Calculated properties

monoclinic nickel tungstate in P2/c, +2% biaxial strain in the (001) plane, other dimensions held by TASK (remark: not the ground state) → maximum local spin moment 1.731 μB; vs expt.: NiWO4 (P2/c): ordered moment = 2.25 μB (for Ni, by neutron diffraction, on a single crystal)
triclinic ReCaBr5Cl in P1 by r2SCAN meta-GGA (remark: not the ground state) → maximum local spin moment 2.074 μB
ZnMoF6 in R-3 by HISS → maximum local spin moment 1.308 μB
FeNbO4 in Cmmm by r2SCAN+SOC (remark: not the ground state) → maximum local spin moment 4.135 μB, maximum absolute local orbital moment 0.013 μB
hexagonal Co3HoB2 in P6/mmm, +1.5% uniaxial strain along [11-20] by HSE06 hybrid DFT → maximum local spin moment 3.961 μB; vs expt.: unstrained Co3HoB2 (phase not stated): ordered moment = 5.08 μB (for Ho, 4.5 K, neutron diffraction)
rutile vanadium dioxide in P42/mnm by HSE12s → maximum local spin moment 0.883 μB
ilmenite-type nickel titanate, +4.5% uniaxial strain along [1-100] by DFT-LDA (remark: not the ground state) → maximum local spin moment 1.498 μB; vs expt.: unstrained NiTiO3 (R-3): ordered moment = 2.25 μB (for Ni)
Ba2RuInO6 in Fm-3m, +1% biaxial strain in the (111) plane by DFT-LDA (remark: not the ground state) → maximum local spin moment 1.835 μB
NiPtF6 in R-3 by r2SCAN+rVV10 → maximum local spin moment 1.732 μB
VPtS3Te in P3m1 by HISS → maximum local spin moment 1.744 μB
MnAlF5 in Immm by r2SCAN+rVV10 → maximum local spin moment 4.354 μB; vs expt.: MnAlF5 (phase not stated): ordered moment = 4.05 μB (for Mn, 1.2 K)
rhombohedral FeInLa2O6 in R-3 by WC+U (remark: not the ground state) → maximum local spin moment 4.189 μB
FeGa in Pm-3m by HISS (remark: doubtful: the run may have ended in a false, metastable or unconverged electronic or spin state) → maximum local spin moment 2.645 μB
MgCu2WO6 in R3 by LDA+SOC → maximum local spin moment 0.582 μB, maximum absolute local orbital moment 0.143 μB
trigonal Pr2CaS3 in P-3m1 by HSE03 → maximum local spin moment 2.012 μB
Ba2LuFeO6 in Fm-3m by AM05 (remark: not the ground state) → maximum local spin moment 2.277 μB
rhombohedral VNiF6 in R-3 by r2SCAN+rVV10 (remark: not the ground state) → maximum local spin moment 1.729 μB
orthorhombic Pt3CoO6 in Cmmm, at 2 GPa by r2SCAN+rVV10 (remark: not the ground state) → maximum local spin moment 2.659 μB
cubic RuScBa2O6 in Fm-3m by r2SCAN meta-GGA (remark: not the ground state) → maximum local spin moment 1.742 μB; vs expt.: ordered moment = 2.04 μB (for Ru, 3 K, neutron powder diffraction)
VWSe3Te in P3m1, on the lattice of NbWSe3Te by HSE06+D3(BJ) → maximum local spin moment 1.191 μB
cubic manganese hexafluorozirconate by PBEsol+U → maximum local spin moment 4.697 μB
monoclinic PbMnSr2Te4 in P2/m, on the lattice of Sr2CaPbTe4 by DFT (PBEsol) → maximum local spin moment 4.560 μB
trigonal VHf3P4 in P3m1 by DFT-LDA (remark: doubtful) → maximum local spin moment 0.000 μB
Zn5NiO6 in C2/m, +3% shear strain between [100] and [010] by HSE06 hybrid DFT → maximum local spin moment 1.733 μB, total energy per atom referenced to zero strain 2.301 meV atom⁻¹, shear component of the stress tensor 2.545 GPa